DFT results

Crystal & Symmetry & System & Theory & Remark & Result \\
\hline
Os$_{6}$Ca$_{4}$O$_{19}$ & I23, cubic & - & r²SCAN & - & V/N 12.8 A^3/atom \\
IrNiO$_{4}$ & Cmmm, orthorhombic & - & r²SCAN & - & elongation of the Wulff shape 1.09; flatness of the crystal's equilibrium form 1.73; percentage of total facet area from the dominant form in the equilibrium morphology 41 %; surface energy weighted by Wulff facet area fractions 1.194 J m-2; 5 nm particle formation energy -0.854 eV per atom \\
Cd$_{2}$Si$_{2}$As$_{3}$P & C2, monoclinic & interstitial Ga (Ga$_{i}$) & r2SCAN, against HSE06's band edges & - & donor energy level below the bottom of the conduction band 0.18 eV; acceptor ionization energy 1.54 eV; deepest defect level measured from the nearest band edge 0.31 eV \\
Os$_{2}$Ge$_{3}$ & P-4c2, tetragonal & - & r2SCAN+rVV10 & - & calculated energy band gap 1.01 eV \\
RuNiS$_{4}$ & P2$_{1}$/c, monoclinic & pH: 7 & a Pourbaix diagram (r2SCAN, with tabulated energies of ions and oxides) & - & aqueous decomposition free energy ΔG$_{pbx}$ at 0 V and pH 7 0.06 eV per atom; proportion of atoms other than O and H forming aqueous or gaseous species at 0 V and pH 7 17 %; volume of oxygen-bearing solid decomposition products relative to the original volume at 0 V and pH 7 0.0 \\
CuAlOSe & P4/nmm & - & r²SCAN & - & modulus of rigidity (G) 37 GPa; E-modulus 100 GPa \\
Mn$_{2}$Li$_{6}$O$_{7}$ & P-1, triclinic & - & HSE & - & calculated E$_{g}$^dir 3.85 eV \\
La$_{2}$Ta$_{2}$TeO$_{24}$P$_{4}$S & P1, triclinic & - & HSEsol & - & V/N 15.9 A^3/atom \\
CaThN2 & R-3m & - & HSE & - & calculated energy band gap 2.24 eV \\
Ce$_{2}$SbTe (110) & P4/mmm, tetragonal & - & r2SCAN+rVV10 & - & work function 3.11 eV \\
ZnNi$_{8}$Si$_{2}$ (123) & Immm, orthorhombic & treated as non-magnetic & r²SCAN & - & work function 4.96 eV \\
Th2NiRu & P21/m & (20-1) surface, no spin & r²SCAN & - & work function 2.78 eV \\
Bi16TaNb15O64 & P1 & - & HSE & - & calculated electronic band gap E$_{g}$ with SOC included 3.59 eV \\
ZnSrGe$_{2}$ & Cmcm, orthorhombic & - & r2SCAN+rVV10 & - & E$_{f}$ -0.47 eV per atom \\
Al$_{2}$Co$_{3}$B$_{2}$ (101) & Cmmm, orthorhombic & - & r2SCAN+rVV10 & - & work function 5.00 eV \\
Cu2TiSe3 & C2/m & elements: metals & r2SCANh & - & lowest formation energy of an A$_{B}$ + B$_{A}$ antisite defect pair 1.33 eV \\
Al$_{5}$Cu$_{2}$Zr (116) & I4/mmm, tetragonal & - & r²SCAN & - & work function 4.20 eV \\
SnZnCuAgTe$_{4}$ & I-4, tetragonal & - & r²SCAN & - & mass density 5.91 g/cm³; energy relative to competing phases 5 meV/atom; atomization energy per atom 2.85 eV per atom \\
Mo$_{2}$CaO$_{4}$ (210) & Fd-3m, cubic & - & r2SCAN+U+rVV10 & - & surface energy per unit area 1.84 J m-2 \\
Al$_{2}$MnO$_{4}$ spinel & Fd-3m, cubic & - & r2SCAN+U & - & lowest formation energy of an A$_{B}$ + B$_{A}$ antisite defect pair 0.62 eV \\
CuZr$_{2}$ (20-1) & C2/m, monoclinic & - & r²SCAN & - & work function 3.77 eV \\
C2Ce2Pb & C2/c, #15 & - & r²SCAN & - & V/N 21.9 A^3/atom \\
alpha-SrSiO$_{3}$ & C2/c, monoclinic & interstitial H (H$_{i}$) & derived from the study of a defect (r2SCAN, against HSE06's band edges), and from the study of self-trapping (r2SCAN, with the carrier's self-interaction removed) & - & hole-to-proton replacement energy -1.19 eV \\
Al$_{15}$C$_{8}$SbS$_{8}$ & P1, triclinic & treated as non-magnetic & r2SCANh & - & mass density 2.93 g/cm³ \\
YLu$_{15}$O$_{16}$Se$_{8}$ (120) & Cm, monoclinic & - & r²SCAN & - & surface energy per unit area 0.75 J m-2 \\
Ta$_{16}$NiBa$_{7}$O$_{48}$ & C2, monoclinic & treated as non-magnetic & B3LYP & - & calculated energy band gap 3.86 eV \\
TlAg$_{3}$Mg$_{4}$ & P4/mmm, tetragonal & - & r²SCAN & - & E$_{f}$ -0.16 eV per atom \\
Al$_{6}$PdGd$_{2}$Si$_{4}$ & R-3m, rhombohedral & - & r²SCAN & the magnetic order is undecided & largest site-resolved magnetic moment 7.06 μB; J$_{s}$ 0.66 T; abs((N_↑ − N_↓)/(N_↑ + N_↓)) at E$_{F}$ 8 %; min(E$_{non}$-FM) − E$_{FM}$ 1 meV per magnetic atom \\
CsSb$_{2}$S$_{4}$ & P-1, triclinic & - & r²SCAN & - & E$_{f}$ -0.64 eV per atom \\
ZnBa$_{2}$N$_{2}$ & I4/mmm, tetragonal & - & HSE & - & E$_{f}$ -0.42 eV per atom \\
Mn11Sb8 & Pnma & (100) surface & r²SCAN & perhaps lowered by a distortion & surface energy per unit area 0.54 J m-2 \\
palmierite-type Nb$_{2}$Ba$_{3}$O$_{8}$ (0001) & - & atoms: as cut & G₀W₀@r2SCAN, with the vacuum from r2SCAN & - & ionization energy (G0W0) 5.17 eV; electron affinity χ at the G_0W_0 level -1.55 eV \\